Calculated properties

Within HSE06@PBE, Pb₂ZrHfO₆ (P4mm, #99) is found to have a theoretical band gap of 3.3 eV.

Within MACE-MPA-0 (machine-learned potential), As₂O₅ (Fdd2, #43) ((100)-plane biaxial strain: -2.4%) is found to have a volume of 16 Å³/atom. Experimentally, unstrained As2O5 (P212121) has a volume of 12.07 Å³/atom (diffraction).

MnFe2PtNi8 (Pmmm) was studied in GGA-PBE, where its net moment equals 1.2 μB/atom.

TiGeO₄ (Pmmm, #47) (-1% axial strain in the [100] direction) was studied in PET-MAD-S 1.6 (machine-learned potential), where its energy relative to the unstrained cell equals 1.300 meV/atom and its uniaxial stress, positive in tension equals -4.240 GPa.

L12 Pd3Au (Pm-3m) (-1% biaxial strain in the (110) plane) was studied in GGA-PBE, where its volume equals 16 Å³/atom.

Within PET-OMAD-S (machine-learned potential), Mo₆InAs (Pm3̄, #200) is found to have an energy of formation of 0.0 eV/atom.

Ta₂O₅ (Cmmm, #65) ((100)-plane biaxial strain: -1%) was studied in GGA-PBEsol, where its energy relative to the unstrained cell equals 4.561 meV/atom and its mean in-plane stress, positive in tension equals -5.105 GPa.

L10 PdZn was studied in rVV10, where its volume equals 15 Å³/atom. Experimentally, it has a volume of 14.06 Å³/atom (diffraction).